Simulation summary

crystal	space group	system	method	result	measured
GeO2	C2221	-	PBEsol	calculated Eg (direct) 3.463 eV	GeO2 (rutile, P42/mnm): band gap = 4.68 eV (10 K, optical absorption)
B2 CoFe	Pm-3m	-	PBEsol	N(E) within ~0.2 eV of EF 0.733 states/eV per atom; spin polarisation of the electronic states near the Fermi level -62.17 %; G_VRH 101.8 GPa; VRH Young's modulus 264.4 GPa; C11 294.7 GPa; C12 179.9 GPa	-
cubic CaRuO3	-	at 2.5 GPa	BLYP	atomic volume 12 Å³/atom	CaRuO3 (Pnma) at ambient pressure: volume = 11.29 Å³/atom (diffraction)
trigonal MgZn2O3	P3m1	at 16 GPa	PBEsol	volume change -9.065 %	-